crystal, symmetry, method, theoretical energy band gap [eV], expt.
CsSnBSe3, R3, DFT-HSE06, 1.6, -
Na2SiSe3, C2/m, DFT-HSE06, 2.7, -
Ga4AlAs5, R3m, DFT-HSE06, 1.5, "Al0.2Ga0.8As (alloy, F-43m): band gap 1.7 eV (film, host layers of quantum well solar cell)"
TlSe-type thallium indium selenide, -, DFT-HSE06, 1.2, band gap 1.12 eV (thermal gap from electrical transport)